First-principles data

Within DD-r2SCANH with spin-orbit coupling, NaLuO₂ (R-3m) is found to have a theoretical band gap of 7.1 eV. PbCdBr₃ (P-3m1) was studied in r2SCAN+rVV10, where its theoretical band gap equals 2.0 eV. RbLaS₂ (R-3m) was studied in HSE06, where its theoretical band gap equals 3.5 eV. Measurements on RbLaS2 (R-3m) find a band gap of 3.84 eV (doped, band edge in photoluminescence excitation). Within r2SCAN, EuCo₂GeSi (I4mm) is found to have a theoretical band gap of 0.0 eV. Within r2SCAN, B2 RhAl (Pm-3m) (no spin) is found to have a theoretical band gap of 0.0 eV. Within r2SCAN, TlBaPbF₅ (Ama2) is found to have a theoretical band gap of 3.9 eV. Pb₂PdBr₆ (P2₁/c) was studied in HSE06, where its theoretical band gap equals 2.4 eV. Within HSE06, molybdenum dichloride dioxide (MoO₂Cl₂) (Fmm2) is found to have a theoretical band gap of 3.5 eV.